DFT results

r2SCAN+rVV10 run on AgGaSeTe (No. 8), (010) slab, 7.9 Å slab (remark: doubtful: it includes the strain energy of another functional's geometry) finished: surface energy γ = 0.29 J m⁻²
RPBE run on ordered Cd0.75Zn0.25Te (No. 156), neutral antisite Cd on the Zn sublattice (Cd_Zn), 32-atom cell, chemical potentials of the pure elements (remark: doubtful: it includes the strain energy of another functional's geometry) finished: ΔEf = -0.02 eV
r2SCAN+rVV10 run on Cd2SSe (R3m), neutral Se vacancy, 28-atom cell, from the pure elements (remark: doubtful: it includes the strain energy of another functional's geometry) finished: ΔEf = 3.10 eV
PET-OMat-S (machine-learned potential) run on Cd4Hg2Se5S (P3m1) finished: enthalpy of formation = -0.48 eV/atom
optB88-vdW run on 1T-tantalum diselenide, 2D sheet, 2 monolayers finished: electronic density of states near the Fermi level (within about 0.2 eV) = 0.541 states/eV per atom
MEAM (force field) run on Fe2MnNi3 (No. 47) finished: bulk modulus B0 = 174 GPa
PBE+D3(BJ) run on antimony trisulfide (No. 12), 2D sheet, 2 monolayers finished: average nearest-neighbor distance = 2.508 Å, thickness t measured between outermost atomic centres = 15.62 Å, avg. interlayer spacing = 9.007 Å
SevenNet-l3i5+D3(BJ) (machine-learned potential) run on As2In3P (No. 5) finished: Debye temperature derived from elastic moduli = 240.6 K
DFT-r2SCAN run on PdNiGaAs (Pmn21), (010) surface, 16.9 Å film finished: surface energy γ = 1.37 J m⁻²
PET-OMat-S (machine-learned potential) run on Ge4HfSi2Ta2 (No. 3) finished: bulk modulus B0 = 149 GPa
DFT-PBE run on K2BiNbO6 (Fm-3m), N substituting for O, 1 in 18 finished: unit cell dimension a = 8.284 Å, ⟨d⟩ from the doped site to its 2 NNs = 2.103 Å, volume change per atom = 1.304 %
RPBE run on TiSnS2Se2 (P2/m), sheet, 2 layers (remark: doubtful: it includes the strain energy of another functional's geometry) finished: cleavage energy = -0.28 J m⁻²
DFT-r2SCAN run on Al2GaLi3O6 (No. 157), (10-10) slab, 4.6 Å slab finished: ionization energy = 6.29 eV
DFT-r2SCAN run on rocksalt yttrium phosphide (No. 225), La-on-Y substitution (La_Y), substituted fraction x = 1/16 finished: unit cell dimension a = 5.709 Å, ⟨d⟩ from the doped site to its 6 NNs = 2.915 Å, volume change per atom = 1.399 %
DFT-PBEsol run on fct CoPt finished: electronic density of states near the Fermi level (within about 0.2 eV) = 1.165 states/eV per atom, Fermi velocity averaged over the Fermi surface = 3.691 10⁵ m/s, spin polarization P close to the Fermi level = -66.87 %, highest spin moment of any atom = 2.003 μB; vs experiment: ordered moment 1.7 μB (for Co, on a powder)
DFT-PBEsol run on NaCl-type tin arsenide, (110) slab, 8.1 Å slab finished: work function Φ = 4.83 eV